compound; symmetry; system; theory; result; measured
GaIn₃N₄; P3m1, #156; +2% biaxial strain in the (0001) plane; PBE; "lattice constant a 3.563 Å; lattice constant c 11.22 Å; density 6.328 g/cm³; mean distance to the nearest neighbour 2.116 Å; shortest distance from N to its first shell of neighbours 1.956 Å; longest distance from N to its first shell of neighbours 2.209 Å"; -
potassium bromoplatinite; P4/mmm, #123; -; PBE; "lattice constant a 7.499 Å; lattice constant c 4.481 Å; density 3.907 g/cm³; mean distance to the nearest neighbour 2.754 Å; shortest distance from Br to its first shell of neighbours 2.466 Å; longest distance from Br to its first shell of neighbours 2.466 Å"; a = 7.35, c = 4.326 Å (cell quoted from ICSD 6063)
paraelectric lithium metaniobate; -; +1.5% biaxial strain in the (0001) plane; PBEsol; "lattice constant a 5.257 Å; lattice constant c 13.50 Å; density 4.560 g/cm³; mean distance to the nearest neighbour 1.992 Å; shortest distance from Li to its first shell of neighbours 2.019 Å; longest distance from Li to its first shell of neighbours 2.019 Å"; "unstrained LiNbO3 (R-3c): a = 5.138, c = 13.499 Å (diffraction); unstrained LiNbO3 (trigonal, R3c): density = 4.64 g/cm³ (X-ray density)"
HfAlLuO₅; Amm2, #38; at 6 GPa; r2SCAN; "lattice constant a 10.30 Å; lattice constant b 3.807 Å; lattice constant c 10.23 Å; density 7.620 g/cm³; mean distance to the nearest neighbour 1.958 Å; shortest distance from O to its first shell of neighbours 1.829 Å"; -
MnFePt2Ni4; C2/m; +0.75% uniaxial strain along [001]; PBE; "lattice constant a 8.979 Å; lattice constant b 5.315 Å; lattice constant c 5.253 Å; density 12.01 g/cm³; mean distance to the nearest neighbour 2.609 Å; shortest distance from Fe to its first shell of neighbours 2.609 Å"; -
Nb₆AsP₅; C2, #5; +3% uniaxial strain along [100]; PBE; "lattice constant a 4.904 Å; lattice constant b 11.32 Å; lattice constant c 7.538 Å; density 6.597 g/cm³; mean distance to the nearest neighbour 2.536 Å; shortest distance from As to its first shell of neighbours 2.599 Å"; -
Co₃Ti₃Ge₂Si; P6̄, #174; -1% biaxial strain in the (0001) plane; PBEsol; "lattice constant a 5.973 Å; lattice constant c 3.763 Å; density 7.053 g/cm³; mean distance to the nearest neighbour 2.387 Å; shortest distance from Si to its first shell of neighbours 2.272 Å; longest distance from Si to its first shell of neighbours 2.558 Å"; -
ZnMnNa₂Sb₂; P4̄m2, #115; -; PBE; "lattice constant a 4.418 Å; lattice constant c 7.533 Å; density 4.629 g/cm³; mean distance to the nearest neighbour 2.932 Å"; -
LiAu₄; R3̄m, #166; -; PBE; "lattice constant a 2.886 Å; lattice constant c 35.62 Å; density 15.40 g/cm³; mean distance to the nearest neighbour 2.786 Å; shortest distance from Au to its first shell of neighbours 2.719 Å; longest distance from Au to its first shell of neighbours 3.051 Å"; -
Mo2O3S3; Cmm2; -; PBE+D3(BJ); "lattice constant a 7.064 Å; lattice constant b 9.062 Å; lattice constant c 5.506 Å; density 3.167 g/cm³; mean distance to the nearest neighbour 1.978 Å"; -
Sn₈AuSb; C222, #21; -; PBE; "lattice constant a 6.644 Å; lattice constant b 12.58 Å; lattice constant c 6.776 Å; density 7.437 g/cm³; mean distance to the nearest neighbour 2.955 Å; shortest distance from Sn to its first shell of neighbours 2.929 Å"; -
eta-Sn₄Au; Ccce, #68; -2.4% biaxial strain in the (100) plane; PBE; "lattice constant a 6.846 Å; lattice constant b 11.70 Å; lattice constant c 6.407 Å; density 8.697 g/cm³; mean distance to the nearest neighbour 2.876 Å; shortest distance from Sn to its first shell of neighbours 2.876 Å"; "Sn4Au (Ccce): a = 6.516 Å (298 K, Bond X-ray diffractometry, on the paper's own axes); unstrained Sn4Au (Aea2): density = 8.931 g/cm³ (297.8 K, specific gravity of alloy at this composition)"
FeCr₂Ti₂Sb₂; I4/m, #87; -; PBE; "lattice constant a 10.10 Å; lattice constant c 4.658 Å"; -
delta-Ni₂Al₃; P3̄m1, #164; -0.8% uniaxial strain along [0001]; PBE; "lattice constant a 4.048 Å; lattice constant c 4.867 Å; density 4.769 g/cm³; mean distance to the nearest neighbour 2.431 Å; shortest distance from Ni to its first shell of neighbours 2.429 Å; longest distance from Ni to its first shell of neighbours 2.737 Å"; "unstrained Ni2Al3 (P-3m1): density = 4.9 g/cm³; unstrained Ni2Al3 (hexagonal, P-3m1): a = 4.036, c = 4.901 Å"
Cd₂AsBr; P3m1, #156; -; PBEsol; "lattice constant a 4.448 Å; lattice constant c 7.157 Å; density 5.141 g/cm³; mean distance to the nearest neighbour 2.629 Å"; -
NbTaAl₂N₄O₂; P1, #1; +2% biaxial strain in the (001) plane; PBE; "lattice constant a 5.560 Å; lattice constant b 5.950 Å; lattice constant c 5.752 Å; density 4.095 g/cm³; mean distance to the nearest neighbour 1.846 Å; shortest distance from Al to its first shell of neighbours 1.777 Å"; -
ScGaAl2N4; Cm; +1.6% biaxial strain in the (010) plane; PBE; "lattice constant a 12.05 Å; lattice constant b 3.211 Å; lattice constant c 5.709 Å; density 3.836 g/cm³; mean distance to the nearest neighbour 1.949 Å; shortest distance from Ga to its first shell of neighbours 1.960 Å"; -
MnNiB2P2; Pm; +2.4% biaxial strain in the (010) plane; PBEsol; "lattice constant a 4.597 Å; lattice constant b 2.940 Å; lattice constant c 5.090 Å; density 5.034 g/cm³; mean distance to the nearest neighbour 2.026 Å; shortest distance from P to its first shell of neighbours 1.974 Å"; -
Zr₂SrCaO₆; P4/mmm, #123; at 20 GPa; PBEsol; "lattice constant a 3.985 Å; lattice constant c 7.968 Å; density 5.331 g/cm³; mean distance to the nearest neighbour 2.152 Å; shortest distance from O to its first shell of neighbours 1.977 Å; longest distance from O to its first shell of neighbours 2.007 Å"; -
VCuO₂F₂; P2₁/c, #14; -; PBE+U; "lattice constant a 7.119 Å; lattice constant b 5.217 Å; lattice constant c 7.228 Å; β of the conventional cell 101.9 °"; -
Ba2Sb2O5; P21/c; -1% biaxial strain in the (001) plane; r2SCAN; "lattice constant a 7.138 Å; lattice constant b 7.500 Å; lattice constant c 5.962 Å; density 6.258 g/cm³; mean distance to the nearest neighbour 2.116 Å; shortest distance from Sb to its first shell of neighbours 1.949 Å"; -
NbSi₂C₃; I4̄m2, #119; -; r2SCAN; "lattice constant a 3.166 Å; lattice constant c 13.96 Å; density 4.393 g/cm³; mean distance to the nearest neighbour 1.934 Å; shortest distance from C to its first shell of neighbours 1.901 Å; longest distance from C to its first shell of neighbours 2.083 Å"; -
ZnCdMg₂O₄; P4/mmm, #123; -; PBEsol; "lattice constant a 4.395 Å; lattice constant c 4.395 Å; density 5.681 g/cm³; mean distance to the nearest neighbour 2.197 Å"; -
Dy2Fe2PtSi5; Ibam; -; PBE; "lattice constant a 9.524 Å; lattice constant b 11.85 Å; lattice constant c 5.519 Å"; -